Simulation summary

Within OFR2, antimony selenoiodide (SbSeI) [Pnma] is found to have a volume of 32 Å³/atom. In the lab, it shows a volume of 31.15 Å³/atom (diffraction). rock-salt lead telluride was studied in AM05, where its volume equals 34 Å³/atom. Experiment gives it a volume of 33.90 Å³/atom (diffraction). Within GGA-PBEsol, spinel CdFe2O4 [Fd-3m] is found to have a volume of 10 Å³/atom. CdLi₂GeS₄ [Pmn2₁] was studied in r²SCAN, where its volume equals 21 Å³/atom. In experiments on CdLi2GeS4 (Pmn21), the volume is 21.10 Å³/atom (296 K, diffraction). Co2FeSi [Fm-3m] was studied in rev-vdW-DF2, where its volume equals 11 Å³/atom. Within r²SCAN+D3, C15 Fe₂Lu is found to have a volume of 15 Å³/atom. Within PBE+D3, Co3Al2Si3O12 [Ia-3d] (remark: D3 may have made this false) is found to have a volume of 9 Å³/atom. Experimentally, it has a volume of 9.40 Å³/atom (diffraction). Within r²SCAN, C15 Ir₂Gd is found to have a volume of 18 Å³/atom. In experiments on it, the volume is 17.93 Å³/atom (diffraction). full-Heusler VRu₂Ge was studied in vdW-DF2, where its volume equals 15 Å³/atom. Within r²SCAN+D3, tetragonal sodium thioantimonate [P4̄2₁c] is found to have a volume of 22 Å³/atom. When it is measured, the volume is 23.39 Å³/atom (diffraction). Within HSE06+D3, Cr2GeC MAX phase [P63/mmc] is found to have a volume of 12 Å³/atom. Within B3LYP, monticellite (calcium magnesium orthosilicate) [Pnma] is found to have a volume of 12 Å³/atom. Experiment gives CaMgSiO4 (Pnma) a volume of 12.20 Å³/atom (diffraction).